- CuNiCl$_3$ (copper nickel chloride) (No. 63): DFT-PBE density 2.86 g/cm³, energy above competing phases 91 meV/atom, cohesive energy 3.01 eV/atom
- Rb2HfSb2 (Ibam): DFT-PBE energy of formation -0.45 eV per atom
- tetragonal perovskite strontium stannate: r2SCANh energy of formation -2.47 eV per atom
- LuScAu intermetallic (No. 62): DFT-r2SCAN volume 22.7 Å³ per atom
- MnPdTe (manganese palladium telluride) (No. 129): r2SCAN+rVV10 energy of formation -0.42 eV per atom
- indium oxyhydroxide (No. 198): r2SCAN+rVV10 volume 9.4 Å³ per atom [expt.: InO(OH) (Pmn21): volume 9.80 Å³/atom (diffraction)]
- thallium bismuth telluride (No. 166): r2SCAN+rVV10 density 8.00 g/cm³, energy above competing phases -34 meV/atom, cohesive energy 2.82 eV/atom [expt.: density 8.06 g/cm³ (rhombohedral, experimental density)]
- AgAuF$_5$ (silver gold fluoride) (No. 74): DFT-r2SCAN energy of formation -1.23 eV per atom
- NaInTe2 (I-42d): r2SCAN+rVV10 bulk modulus 20 GPa
- InAlI4 (I41/a): optB86b-vdW net moment 0.00 μB per atom
- nickel beryllide (No. 221): r2SCAN+rVV10 density 6.53 g/cm³, cohesive energy 4.86 eV/atom, states at Fermi level 0.53 per eV per atom [expt.: density 6.25 g/cm³ (B2)]
- CsCdI3 (C2/m): DFT-HSE06 calculated band gap 4.05 eV
- K$_2$MgF$_4$ (potassium magnesium fluoride) (No. 139): DFT-HSE06 calculated least direct gap 8.99 eV
- Y$_2$Be$_2$O$_5$ (yttrium beryllium oxide) (No. 9): DFT-r2SCAN density 4.99 g/cm³, energy above competing phases 72 meV/atom, cohesive energy 6.74 eV/atom
- Li$_{15}$Zn$_2$Si$_3$ (lithium zinc silicide) (No. 166): DFT-PBE energy of formation -0.20 eV per atom
- CsCeNi$_4$As$_4$ (cesium cerium nickel arsenide) (No. 123): DFT-r2SCAN volume 19.9 Å³ per atom